DFT results

Within r²SCAN+D3(BJ)-ATM, an In substitutional on Si in MgCu2SiS4 in Pmn21, #31 (1/4 substitution) is found to have an energy of substitution of 0.95 eV. Within r2SCAN, Ba2NF in R-3m, #166 is found to have an a-axis lattice constant of 3.994 Å, a cell length c of 19.92 Å, a ρ of 5.569 g/cm³, a ⟨d_NN⟩ of 2.799 Å and a minimum distance between any two atoms of 2.753 Å. Au3Ge2 in P-1, #2 was studied in LDA, where its density of states within about 0.2 eV of the Fermi energy equals 0.333 states/eV per atom. Within PBEsol, the (001) face of CsHg2GaTe4 in I222, #23 (thickness t = 9.4 Å) is found to have a surface energy per unit area of 0.12 J/m². A Sn substitutional on In in BaCa2Mg2In2 in R-3m, #166 (1/8 substitution) was studied in vdW-DF-C09, where its density of states within about 0.4 eV of the Fermi energy equals 0.536 states/eV per atom. Within HSE06, the (010) surface of ZnBi2O4 in C2/m (8.5 Å film) is found to have a ⟨d_NN⟩ of 2.014 Å, a z_max − z_min of the slab's atomic positions of 6.777 Å and a minimum distance between any two atoms of 1.819 Å. The (11-20) surface of Cd2STe in R3m (8.7 Å film) was studied in WC, where its EA equals 4.06 eV. The (10-10) face of UPdSn in P63/mmc, #194 (thickness t = 12.8 Å) was studied in PBEsol+D3(BJ), where its density of states within about 0.2 eV of the Fermi energy equals 1.548 states/eV per atom, its degree of spin polarisation around E_F equals 60.69 % and its maximum local spin moment equals 2.205 μ_B. Within vdW-DF2, a neutral Al-site vacancy (site 2 of 2) in RuPt2CuAl2 in P-4m2, #115 (24-site supercell, all Δμ = 0 relative to the elemental phases) (remark: doubtful: it includes the strain energy of another functional's geometry) is found to have a formation enthalpy of 2.27 eV. Within r²SCAN+rVV10, the (10-11) surface of Tl2CrF6 in P-3m1 (10.4 Å film) (remark: doubtful: it includes the strain energy of another functional's geometry) is found to have a surface energy per unit area of 0.23 J/m². The (001) face of ferberite (FeWO4) in P2/c, #13 (thickness t = 4.9 Å) was studied in HSE06 (remark: doubtful: it includes the strain energy of another functional's geometry), where its surface energy per unit area equals 0.65 J/m². Within PBEsol, a neutral As-on-C antisite (next to 6 Zr) in ZrNbCAs in P-3m1, #164 (32-atom supercell) is found to have a density of states within about 0.4 eV of the Fermi energy of 0.252 states/eV per atom. Neutral N in an interstitial position in Hf3ZrC2Te2 in P3m1, #156 (32-site supercell, all Δμ = 0 relative to the elemental phases) was studied in SCAN (remark: doubtful: it includes the strain energy of another functional's geometry), where its formation enthalpy equals 0.92 eV. Within PET-MAD-S 1.6 (machine-learned potential), VCd3Ga3 in R-3m is found to have an atomic volume of 18.9 Å3/atom. When undoped LuVO4 (I41/amd) is measured, the band gap is 3.87 eV (luminescence excitation spectra). Within r²SCAN0, a Ga substitutional on vanadium in LuVO4 in C2/c, #15 (1/4 substitution) (remark: doubtful) is found to have a calculated widest DOS gap near the Fermi level E_F of 3.152 eV. A sheet of Bi2OS2 in C2/m, #12 (1L nanosheet) was studied in HSE06+D3, where its energy of cleavage equals 0.32 J/m². Mg2Y3 in P4/mmm, #123 was studied in PET-MAD-S 1.6 (machine-learned potential), where its E_form equals -0.09 eV per atom. Within r²SCAN+D4, the (010) face of CdZn3S2Se2 in Cm, #8 (thickness t = 9.9 Å) is found to have an EA of 3.73 eV. Within rVV10, Ti2MnSeS5 in Cm, #8 is found to have an atomic volume of 19.7 Å3/atom. Within rMS-RPBEl, a neutral Zr self-interstitial in Zr3V2Ge3 in P63/mcm, #193 (32-atom supercell) is found to have a density of states within about 0.4 eV of the Fermi energy of 0.592 states/eV per atom. Within r²SCAN+D3(BJ)-ATM, TiClI2 in Cmcm, #63 is found to have a maximum local spin moment of 0.872 μ_B. A sheet of TaNbAgS4 in P3m1, #156 (2-layer slab) was studied in r²SCAN+D3(BJ), where its ⟨d_NN⟩ equals 2.445 Å, its separation of the outermost nuclei along the surface normal equals 23.72 Å and its mean spacing of neighbouring layers equals 13.36 Å. The (110) face of Mg2Pd4Sn3 in C2/m, #12 (thickness t = 7.8 Å) was studied in SCAN+rVV10, where its density of states within about 0.2 eV of the Fermi energy equals 0.396 states/eV per atom. Within MS-PBEl, an O substitutional on N (next to 6 Mo) in TiMo3N4 in P63/mmc, #194 (1/16 substitution) (remark: doubtful: it includes the strain energy of another functional's geometry) is found to have an energy of substitution of -1.13 eV.